DFT results

rhombohedral Br1 Cl1 Hf2 N2 [#160], free-standing 2D crystal, 1-layer by DFT-LDA (remark: doubtful: it includes the strain energy of another functional's geometry) => formation enthalpy -2.14 eV atom⁻¹
LiGaAsI [R3m] by MACE-MPA-0 (machine-learned potential) => formation enthalpy -0.67 eV atom⁻¹
rhombohedral Al2 As3 Ga2 Sb1 [#160] by DFT (PBE) (remark: doubtful) => formation enthalpy -0.30 eV atom⁻¹
monoclinic Al1 B2 N2 P1 [#8] by DFT-LDA (remark: doubtful: it includes the strain energy of another functional's geometry) => formation enthalpy -0.63 eV atom⁻¹
orthorhombic Ag2 Ge1 Pb1 S4 [#39] by DFT (PBEsol) => formation enthalpy -0.19 eV atom⁻¹ [measured: Ag2 Ge1 Pb1 S4 (phase not stated): formation enthalpy = -303.6 kJ/mol, or -0.3933 eV/atom (298 K, saturated solid solution based on the compound, extrapolated from 240-290 C, EMF)]
cubic Ge1 Ir1 Rh1 Zn1 [#216] by AM05 (remark: doubtful: it includes the strain energy of another functional's geometry) => formation enthalpy -0.36 eV atom⁻¹
monoclinic O6 Se2 Si1 [#14] by DFT (PBEsol) (remark: doubtful: it includes the strain energy of another functional's geometry) => formation enthalpy -1.42 eV atom⁻¹
baddeleyite-type hafnia by DFT (PBEsol) (remark: doubtful: it includes the strain energy of another functional's geometry) => formation enthalpy -3.62 eV atom⁻¹ [measured: formation enthalpy = -1145 kJ/mol (298 K, Barin thermochemical tables)]
Al1 B2 N3, free-standing 2D crystal by PET-MAD-S 1.6 (machine-learned potential) => formation enthalpy -1.18 eV atom⁻¹
cubic Br12 Cd3 Cs4 Pb1 [#229] by PET-OMat-S (machine-learned potential) => formation enthalpy -1.39 eV atom⁻¹
monoclinic Al2 As12 Ga1 In9 [#8] by DFT (r2SCAN) (remark: doubtful: it includes the strain energy of another functional's geometry) => formation enthalpy -0.41 eV atom⁻¹
tetragonal Ge1 Hf1 O8 Si1 Zr1 [#82] by DFT (PBEsol) => formation enthalpy -2.97 eV atom⁻¹